crystal & space group & case & expt. & method & remark & mean atomic volume [Å³ per atom] \\
\hline
ZrHfCN & P4/mmm & - & - & r2SCAN & - & 12.3 \\
WN & P6$_{3}$/mmc & - & WN (P-6m2): volume 10.23 Å³/atom (diffraction) & PET-OMat-S (machine-learned potential) & - & 10.2 \\
Hf$_{2}$AlAsTe$_{2}$ & P-4m2 & - & - & PET-OMat-S (machine-learned potential) & - & 22.7 \\
Al4P2AsSb & I-4 & - & - & PET-OMat-S (machine-learned potential) & - & 23.6 \\
wurtzite HgSe & - & - & HgSe (F-43m): volume 28.15 Å³/atom (diffraction) & PBE+D3 & doubtful & 29.4 \\
TaMo2 & Fmmm & - & - & PET-MAD-S 1.6 (machine-learned potential) & - & 16.4 \\
HfCrN$_{2}$ & P-3m1 & - & - & PBE & - & 10.7 \\
TiVGe$_{2}$Si$_{2}$ & F222 & 1:1 superlattice & - & r2SCAN & - & 14.1 \\
In$_{2}$GaSb$_{3}$ & I-4m2 & - & - & r2SCAN & - & 33.1 \\
Sc$_{2}$AlGaO$_{6}$ & R3 & - & - & MACE-MPA-0 (machine-learned potential) & - & 10.5 \\
TaW$_{3}$ & R-3m & - & - & PET-OMAD-S (machine-learned potential) & - & 16.1 \\
ZnPb$_{4}$ & Ccce & - & - & PET-OMAD-S (machine-learned potential) & - & 28.1 \\